First-principles data

Task: estimate the HSE06 result for InNbC2 in P6_3mc, #186 (at the lattice parameters of InVC2).
Answer: calculated minimum direct energy gap 1.929 eV

Task: estimate the BLYP result for BaSrTi2O6 in Fm-3m (-1.5% uniaxial strain along [111]).
Answer: calculated minimum direct energy gap 1.771 eV
As measured, BaSrTi2O6 (alloy, Pm-3m) has a smallest direct gap of 3.96 eV (film, optical transmittance).

Q: What does PBE give for ordered Mg0.25Zn0.75S in P3m1, #156 (+1.5% biaxial strain parallel to (0001))?
A: The calculated minimum direct energy gap is 2.276 eV.
In experiments on Mg0.25Zn0.75S (alloy, P63mc), the band gap is 3.95 eV (film, 300 K, optical transmission).

Task: estimate the HSE06@PBE result for tetragonal sodium niobium oxide in P4/mbm, #127.
Answer: calculated minimum direct energy gap 3.796 eV
As measured, NaNbO3 (Pbcm) has a smallest direct gap of 4.45 eV (295 K, spectroscopic ellipsometry).

Task: estimate the HSE06 result for AlInN2 in Cm.
Answer: calculated minimum direct energy gap 2.348 eV
As measured, Al0.5In0.5N (alloy, wurtzite, P63mc) has an optical gap of 2.56 eV (film, sputtered on sapphire, degenerate n-type 10^20-10^21 cm-3, Burstein-Moss shifted).

Q: What does HSEsol give for SnSi2O6 in C222, #21?
A: The calculated minimum direct energy gap is 5.086 eV.

Q: What does HSE06 give for Pb3SnHf2O9 in P4/mmm, #123?
A: The calculated minimum direct energy gap is 3.592 eV.

Q: What does PBE0@PBE give for cubic K2SnCl6 in Fm-3m (+2% uniaxial strain along [111], other dimensions held)?
A: The calculated minimum direct energy gap is 4.566 eV.

Q: What does PBE give for ordered WSe0.25S1.75 in Cm, #8 (-3% biaxial strain parallel to (100))?
A: The calculated minimum direct energy gap is 1.336 eV.

Q: What does PBE give for ordered Sn0.5Ge0.5Te in R3m, #160 (+1% biaxial strain parallel to (0001))?
A: The calculated minimum direct energy gap is 0.355 eV.

Q: What does PBE give for Sr2H3I in P-3m1, #164 (-2% [1-100] uniaxial strain)?
A: The calculated minimum direct energy gap is 2.610 eV.

Q: What does PBE+D4 give for In3P2Sb in I-4m2, #119 (4.5 GPa)?
A: The calculated minimum direct energy gap is 0.176 eV.

Q: What does r2SCANh give for HgZnSe2 in R3m?
A: The calculated minimum direct energy gap is 0.792 eV.

Q: What does PBE0@PBE give for ordered GaTe0.25Se0.75 in P3m1, #156 (+1.2% [11-20] uniaxial strain)?
A: The calculated minimum direct energy gap is 1.730 eV.

Task: estimate the PBE+D3 result for KZn2BO3Cl2 in R32, #155 (+1.6% biaxial strain parallel to (0001)).
Answer: calculated minimum direct energy gap 4.230 eV

Task: estimate the PBE result for 4H-silicon carbide (starting from the P63mc structure).
Answer: calculated minimum direct energy gap 3.353 eV
In the lab, SiC (3C, F-43m) shows a smallest direct gap of 6.0 eV (298 K).